[LDA (VWN)] hexagonal Al3NiSr3Ge2 (P-62m): DOS within ~0.4 eV of E_F = 0.478 states/eV per atom
[r²SCAN] tetragonal vanadyl molybdate (P4/n): DOS within ~0.4 eV of E_F = 0.088 states/eV per atom, electron spin polarization in an energy window around E_F = 44.14 %, highest spin moment of any atom = 0.896 μB [expt.: ordered moment = 0.41 μB (for V, 2 K, neutron powder diffraction)]